DFT results

## monoclinic platinum palladium selenide PtPdSe4(010) surface in #14, slab thickness = 5.8 Å
PBEsol results
WF: 5.0 eV

## ZrTiSi2 in Pmn21, (010) surface, 6.7 Å film
PBE+rVV10L results
WF: 2.8 eV

## gallium carbide Ga13C2, film with its surfaces parallel to the (0001) planes, roughly 12 Å in thickness, outermost Ga sites occupied by In
PBEsol results
WF: 3.6 eV

## tetragonal chromium orthoniobate(100) surface in #119, slab thickness = 5.8 Å
r2SCAN results
WF: 4.7 eV

## PtNiCu2 in Pmm2, (110) surface, 4.2 Å film
PBEsol results
WF: 5.3 eV

## B2 MnRh(110) surface, slab thickness = 12.7 Å
PBEsol results
WF: 4.6 eV

## trigonal AuCuSn2 intermetallic in #164, (11-20)-oriented surface, slab thickness = 6.5 Å
LDA results
WF: 4.5 eV

## rutile cobaltous fluoride(001) surface, slab thickness = 4.8 Å
PBEsol results
WF: 4.8 eV

## hexagonal niobium(IV) selenide in #194, 2D sheet, layer count 1
PBE results
WF: 5.6 eV
experimental value: NbSe2 (P63/mmc): work function = 5.9 eV

## θ-Al2Cu(101) surface, slab thickness = 5.6 Å
PBE results
WF: 4.4 eV

## CdI2-type rhodium ditelluride(10-10) surface, slab thickness = 6.8 Å
PBE results
WF: 4.6 eV

## monoclinic titanium tin selenide TiSnSe4 in #10, 2D sheet, N = 2 layers
LDA results
WF: 6.0 eV

## Nb3Sn, (111) film, about 7 Å thick, with Ga for the outermost Sn
PBE results
WF: 4.8 eV

## orthorhombic IrNi2Cu intermetallic in #47, (110)-oriented surface, slab thickness = 6.4 Å
PBE results
WF: 5.1 eV

## orthorhombic aluminium antimonide(100) surface in #63, slab thickness = 5.5 Å
LDA results
WF: 5.0 eV
experimental value: AlSb (zincblende, F-43m): work function = 4.86 eV

## trigonal strontium aluminum silicide SrAl2Si2(10-11) surface in #164, slab thickness = 9.7 Å
PW91 results
WF: 3.3 eV